Simulation summary

| formula | symmetry | system | experiment | method | remark | result |
|---|---|---|---|---|---|---|
| Ir$_{3}$Y$_{5}$ | P6$_{3}$/mcm | - | - | DFT (r2SCAN) | - | mean atomic volume 23 Å³/atom |
| ClIO$_{2}$Sb$_{2}$ | C2/m | - | - | hybrid DFT (HSE06) | - | calculated band-gap energy 3.1 eV |
| Be$_{3}$O$_{4}$Sr | P-62c | - | - | r2SCAN+rVV10 | - | ΔE$_{f}$ -3.0 eV/atom |
| GaNaOSe | R3m | - | - | DFT (r2SCAN) | - | net magnetization 0.0 μ_B/atom |
| rhombohedral Sb$_{2}$Se$_{3}$ | - | - | Sb2Se3 (Pnma): density = 5.81 g/cm³ (300 K) | r2SCAN+D4 | - | calculated density 5.83 g/cm³; energy above the convex hull of competing phases 19 meV/atom |
| SrZn5 | P6/mmm | - | - | DFT (r2SCAN) | - | ΔE$_{f}$ -0.2 eV/atom |
| Hg$_{4}$[B$_{3}$O$_{5}$(OH)]$_{2}$·H$_{2}$O | P1 | window: 120 400 | - | DFT (r2SCAN) | - | phonon frequency ω of the strongest Raman-active mode with 120 < ω < 400 cm⁻¹ 132 cm-1; scattering efficiency S of the strongest band at Raman shifts from 120 to 400 cm⁻¹ 78.8 10⁻⁹ per cm and steradian; total Raman scattering efficiency in the 120–400 cm⁻¹ range (excluding LO modes) 354.1 10⁻⁹ per cm and steradian; area of the most intense Raman band in the 120–400 cm⁻¹ range as a percentage of the full-spectrum area 7 %; maximum phonon frequency ω$_{max}$ at the Gamma point (no NAC) 3597 cm-1 |
| Al$_{2}$CO | Pmc2$_{1}$ | - | - | DFT (r2SCAN) | or more | hole effective mass in the heaviest direction 50 m₀ |
| Cd(OH)Br | P63mc | - | - | r2SCAN+rVV10 | - | mean atomic volume 16 Å³/atom |
| Cs$_{2}$O$_{4}$W | P-3m1 | - | - | hybrid DFT (HSE06) | - | calculated band-gap energy 6.2 eV |
| Li2HfF6 | P-31m | - | - | hybrid DFT (HSE06) | - | calculated band-gap energy 9.9 eV |
| Ni$_{3}$P$_{3}$V$_{2}$ | Amm2 | - | - | DFT (r2SCAN) | - | spin polarization of the current (negative for minority spin) 0.0 %; minimum directional plasma frequency 1.51 eV; maximum plasma frequency over all directions 1.52 eV; ρλ 47.7 10⁻¹⁶ Ω m²; product of bulk resistivity and mean free path along the most favourable axis 47.0 10⁻¹⁶ Ω m²; resistivity–mean free path product along the least favorable axis 49.1 10⁻¹⁶ Ω m² |
| Rb2AlB3O7 | P21/c | - | - | DFT (r2SCAN) | - | net magnetization 0.0 μ_B/atom |
| Na$_{2}$S | P6$_{3}$mc | - | - | PBEsol, for one domain at 0 K | - | abs(d$_{33}$) 133.3 pC/N |
| fergusonite NbO$_{4}$Sm | - | - | - | r2SCAN, Reuss's bound at 300 K | - | B$_{R}$ (300 K, r2SCAN) 118.4 GPa |
| NiAs-type PtSb | P63/mmc | - | volume = 20.10 Å³/atom (diffraction) | r2SCAN+rVV10 | - | mean atomic volume 21 Å³/atom |
| HgSnYb | P-62m | - | - | DFT (r2SCAN) | - | ΔE$_{f}$ -0.5 eV/atom |
| MoNb$_{2}$Os | Fm-3m | - | - | DFT (PBEsol) | - | λ$_{ep}$⟨(ħω)²⟩ 164 meV²; ω$_{log}$ 22.5 meV |
| BaZn$_{2}$ | P6/mmm | - | - | r2SCAN+rVV10 | - | ΔE$_{f}$ -0.2 eV/atom |
| CCl$_{4}$ | P-43m | - | - | optB86b-vdW | - | calculated density 1.84 g/cm³; energy above the convex hull of competing phases 40 meV/atom |
| ScTa2C3 | P-3m1 | - | - | DFT (r2SCAN) | - | ΔE$_{f}$ -0.8 eV/atom |
| AgAuBr4 | I4/mcm | - | - | optB86b-vdW | - | ΔE$_{f}$ -0.1 eV/atom |
| GePbTe$_{2}$ | R3m | - | - | DFT (r2SCAN) | - | optical dielectric constant 30.69 |
| HgIBr | Cc | - | - | r2SCAN+rVV10 | - | mean atomic volume 36 Å³/atom |
| S$_{2}$Sr | I4/mcm | temperature: 300, carriers: holes, doping: 19 | - | strained cells' stresses (r2SCAN+rVV10) | - | longitudinal modulus C$_{L}$ as entered in AMSET 100 GPa |
| AlTaO4 | P2/c | - | - | DFT (r2SCAN) | - | electron effective mass m* 1.34 m₀ |
| α-BrNZr | - | - | - | hybrid DFT (HSE06) | - | calculated E$_{g}$^dir 2.86 eV |
| BaBe$_{2}$S$_{3}$ | Cmcm | - | - | DFT (r2SCAN) | - | net magnetization 0.0 μ_B/atom |
| N$_{3}$VZn$_{2}$ | Cmc2$_{1}$ | - | N3VZn2 (alloy, P63mc): band gap = 2.15 eV (film, optical transmittance edge) | hybrid DFT (HSE06) | - | calculated E$_{g}$^dir 2.53 eV |
| BiO$_{8}$Sb$_{2}$Y | C2 | - | - | DFT (r2SCAN) | - | low-frequency dielectric constant 18 |
| Ca$_{2}$HgPt$_{2}$ | Immm | - | - | DFT (r2SCAN) | - | Drude plasma frequency calculated with r2SCAN 5.09 eV; ρ(300 K) for 8 nm × 8 nm wire from r2SCAN 19.9 μΩ cm; phonon contribution to the resistivity at 77 K (Ziman formula, r2SCAN meta-GGA) 2.77 μΩ cm; temperature coefficient of the phonon-limited resistivity at room temperature in r2SCAN 0.345 % per K; Drude relaxation time at room temperature (r2SCAN) 14.3 fs; r2SCAN electrical resistivity anisotropy ratio (max/min) 1.76 |
| FIN$_{2}$Sr$_{4}$ | R-3m | - | - | hybrid DFT (HSE06) | - | calculated band-gap energy 2.6 eV |